Calculated properties

crystal & space group & case & theory & volume [Å³ per atom] & lab value \\
\hline
Pb2MgTeO6 & Fm-3m & - & HSE06 & 13 & volume 12.72 Å³/atom (diffraction) \\
Cu8O40SiTi15 & P1 & - & HSE06 & 10 & - \\
Cr3O28P8VZn4 & P1 & - & r²SCAN+U & 11 & - \\
K2O6TeTi & R3 & - & r²SCAN+rVV10 & 15 & - \\
LaO6Pa2 & P-3m1 & - & HSE06 & 14 & - \\
Mg3Ni2Ti & Fd-3m & - & r2SCAN & 16 & - \\
BeGaTa & Imma & - & r2SCAN & 13 & - \\
AsTe2Y3 & C2/m & - & r²SCAN+rVV10 & 27 & - \\
AlErGeO5 & Pbam & - & HSE06 & 10 & - \\
Br4Fe3O4Sb2 & Cmce & - & r²SCAN+rVV10 & 21 & volume 21.85 Å³/atom (293 K, diffraction) \\
Ge6Hf5Sc5 & Amm2 & - & r²SCAN+rVV10 & 19 & - \\
Ba4SnSb4 & P42/nmc & - & r²SCAN+rVV10 & 41 & - \\
Ba16Hf3O48SiTi12 & R3m & non-spin-polarized & HSE06 & 13 & - \\
Ga3InO6 & Cm & - & r2SCAN & 11 & - \\
Bi15O48OsSc16 & P1 & - & r2SCAN & 14 & - \\
Ni4PSi & Pnma & - & r2SCAN & 11 & - \\
CdPt15Si24 & P3m1 & - & r2SCAN & 16 & - \\
GaB15As8P8 & C2 & - & r²SCANh & 13 & - \\
CoGeTa4 & I422 & non-spin-polarized & r2SCAN & 16 & - \\
Cs2Au3Bi5 & Ibam & - & r²SCAN+rVV10 & 32 & - \\
In2Li2S6Si & Cc & - & r2SCAN & 22 & volume 21.87 Å³/atom (296 K, diffraction) \\
AgSe3Sn2 & C2/m & - & r²SCAN+rVV10 & 24 & - \\
C2GaHf3 & P63/mmc & - & r2SCAN & 15 & - \\
Ba8Ca8F56Mo7Te & P1 & - & r²SCAN+U & 15 & - \\